DFT results

Compound & Space group & Case & Method & Remark & Result & experiment \\
\hline
SrPbO2 & P21/c & temperature: 300 & Boltzmann equation in r²SCAN & - & mode-averaged phonon linewidth normalized by frequency at 300 K with the r2SCAN meta-GGA 10.0 % & - \\
Hf3ZrN4 & Pm-3m & - & DFT (r2SCAN) & - & logarithmic average phonon frequency ω_log in r2SCAN 24.4 meV; clean-limit London penetration depth (r2SCAN) 30 nm; coherence length ξ of the defect-free superconductor calculated with the r2SCAN functional 59 nm; superconducting gap variation over the Fermi surface (r2SCAN) 48 %; electron–phonon coupling constant times mean square phonon energy in r2SCAN 1193 meV² & - \\
Ni3V2O8 & Cmce & - & Boltzmann equation in the hybrid HSE06 & without scattering by spins & ratio of κ_L along the most conductive direction to that along the least conductive at 300 K (Boltzmann transport, HSE06) 1.33; smallest principal value of the HSE06 BTE lattice thermal conductivity tensor at 300 K 8.73 W/m-K; κ_l,avg (HSE06, T = 300 K) 10.02 W/m-K & - \\
Ca3Mn2O7 & Cmc21 & temperature: 300, grain: 50, mass of: Ca, mass: 87.6 & Boltzmann equation in the hybrid HSE06, with Ca's mass set to 87.6 & without scattering by spins & HSE06 phonon thermal conductivity in the b direction at 300 K from Boltzmann transport theory with one element's mass artificially altered 3.96 W/m-K; c-axis κ_L at 300 K (HSE06, phonon BTE, one element's mass modified) 4.37 W/m-K; orientationally averaged lattice thermal conductivity κ_lat with boundary scattering in 50 nm grains and a modified mass for one element (HSE06-BTE, T = 300 K) 2.50 W/m-K & - \\
PtGe2 & Pnnm & - & optB86b-vdW & - & V/N 17.9 A^3/atom & volume 17.39 Å³/atom (diffraction) \\
ZrPd2 & Immm & - & r²SCAN+rVV10 & - & shear modulus G 39 GPa; modulus of elasticity 107 GPa & - \\
theta-Al2O3 & C2/m & - & hybrid DFT (HSE06) & - & κ_L along the highest-κ_L direction (BTE, HSE06, 300 K) 48.76 W/m-K & - \\
Ta2Ru6B & Fm-3m & - & isotropic Eliashberg theory in PBEsol & - & T_c (isotropic Migdal–Eliashberg) 1.3 K & - \\
stannite Cu2CdSnSe4 & I-42m & - & r²SCAN+rVV10 & - & formation enthalpy -0.43 eV/atom & - \\
Sc4GeS3 & I4/mmm & - & DFT (r2SCAN) & - & intrinsic (phonon-limited) resistivity along the easy transport direction at 300 K 21.36 micro-ohm cm & - \\
PbTeO3 & P41 & - & r²SCANh & - & total (electronic + ionic) dielectric constant 23.4 & - \\
La3Ni2Ge2 & Immm & - & DFT (PBEsol) & - & V/N 22.8 A^3/atom & - \\
CoTe2 & P-3m1 & - & Meep, on r²SCAN+rVV10 & - & 365 nm extinction ratio as a wire-grid polarizer 24.5 dB; transmission of the wire grid at 365 nm 65 % & - \\
CeHf3O8 & P-1 & - & hybrid DFT (HSE06) & - & formation enthalpy -3.54 eV/atom & - \\
PrZn2Ga2 & I4/mmm & - & r²SCAN, from the Fermi surface & - & direction-averaged plasma frequency 5.29 eV & - \\
α-Ti3SiC2 & - & - & DFT (r2SCAN) & - & average interband ε_2 from 800 to 2500 nm 22.7; spectrally averaged (700–1350 nm) volume-normalised absorption of a small nanosphere in water 4.5 μm² per μm³; spectrally averaged (400–700 nm) volume-normalised absorption of a small nanosphere in water 13.0 μm² per μm³ & - \\